First-principles data

Cs8Mg4MoO4(SeO4)7·24H2O in P1
functional: DFT (r2SCAN)
enthalpy of formation: -1.33 eV/atom

In8As7N in F-43m
functional: r2SCAN+rVV10
enthalpy of formation: -0.25 eV/atom

LaCd3As3 in P6_3/mmc, nonmagnetic calculation
functional: DFT (r2SCAN)
enthalpy of formation: -0.69 eV/atom

Bi2WO6 in C2/m
functional: HSE06+D3
enthalpy of formation: -1.65 eV/atom
measured: Bi2WO6 (Pca21): formation enthalpy -1441 kJ/mol, or -1.659 eV/atom (oxide-melt solution calorimetry)